DFT results

compound; space group; case; experimental value; functional; remark; result
tetragonal ordered Ba0.5Sr1.5Zn; P4mm; -; -; DFT (PBEsol); -; "density of states within about 0.2 eV of the Fermi level 0.820 states/eV per atom; shear modulus (Hill average) 13.44 GPa; Young's modulus (Hill average) 32.62 GPa; elastic constant C11 41.02 GPa; elastic constant C12 9.10 GPa; elastic constant C13 10.18 GPa"
trigonal TiCuAl3 intermetallic; P3m1; -; -; DFT (PBEsol); -; density of states within about 0.4 eV of the Fermi level 0.582 states/eV per atom
TaNb6C2N5; P-6m2; Pb substituting for Nb (site 1 of 3), 5.56% Pb; -; hybrid DFT (HSE06); -; density of states within about 0.4 eV of the Fermi level 0.277 states/eV per atom
MgZn5O6; C2/m; (100) surface, 6.4 Å film; -; DFT (PBEsol); -; calculated smallest direct gap 0.905 eV
L10 VRh; -; vanadium-site Mn (Mn_V), 1 of 16 replaced; -; SOGGA; doubtful: it includes the strain energy of another functional's geometry; substitution energy 0.34 eV
hexagonal Tl3PO4; P63; P-site Si (Si_P), 1 of 4 replaced; -; hybrid DFT (HSE06); -; "calculated widest gap near the Fermi level 3.263 eV; calculated gap between filled and empty levels 0.000 eV"
orthorhombic Ta5GaB2 (tantalum gallium boride); Fmmm; B-site N (N_B), 1 of 8 replaced; -; rMS-RPBEl; doubtful: it includes the strain energy of another functional's geometry; substitution energy 1.05 eV
cubic Ca3MgN (calcium magnesium nitride); Pm-3m; Mg-site Fe (Fe_Mg), 1 of 8 replaced; -; hybrid DFT (HSE06); -; "net spin moment of the cell 3.999 μB; largest spin moment on one atom 3.719 μB"
Hf2Ti2VSe10; C2/m; sheet, 1 layer; -; r2SCAN+D3(BJ)-ATM; -; work function 5.80 eV
tetragonal Y2SiSe; I41/amd; (001) slab, d_slab = 8.6 Å; -; DFT (PBEsol); -; density of states within about 0.2 eV of the Fermi level 0.160 states/eV per atom
orthorhombic RbIO2F2; Pca21; -; formation enthalpy = -875.3 kJ/mol (298 K, solution calorimetry); SevenNet-0 (machine-learned potential); -; formation energy -1.53 eV/atom
tetragonal BaIrRhP2 (barium iridium rhodium phosphide); I-4m2; (100) slab, d_slab = 5.9 Å; -; DFT (PBEsol); doubtful: the cells may differ in a second way, such as a distortion that only some of them made, so their differences needn't come from the stated change; surface energy 1.26 J/m2
tetragonal CdHgZn2S4 (cadmium mercury zinc sulfide); P-42m; Zn-site Au (Au_Zn), 1 of 8 replaced; -; DFT (r2SCAN); -; "lattice constant a 5.664 Å; lattice constant c 5.643 Å; mean distance from the doped site to its 4 nearest neighbours 2.469 Å; change in volume per atom 0.785 %"
2H-WTe2; P63/mmc; neutral W-on-Te antisite, 24-atom cell, Te-rich; -; rev-vdW-DF2; -; formation energy 4.63 eV
cubic Fe3Ga intermetallic; Pm-3n; Ga-site Pb (Pb_Ga), 1 of 8 replaced; -; BEEF-vdW; -; "density of states within about 0.4 eV of the Fermi level 0.683 states/eV per atom; spin polarisation near the Fermi level -22.88 %; largest spin moment on one atom 2.266 μB"
monoclinic In2Al6As6BiSb; Cm; -; -; PET-MAD-S 1.6+D3(BJ) (machine-learned potential); -; "transverse speed of sound in a polycrystal 2.551 km/s; elastic Debye temperature 286.7 K"